Computed values

formula, symmetry, functional, volume [Å³ per atom], measured
LiGaS2, I-42d, r2SCAN, 20.2, LiGaS2 (Pna21): volume 19.90 Å³/atom (diffraction)
TiMo2Si6, C222, r2SCAN, 13.5, -
Ba4Zn2PNAs2, Pm, PBEsol, 27.8, -
TiPdAu, I4mm, r2SCAN, 16.0, -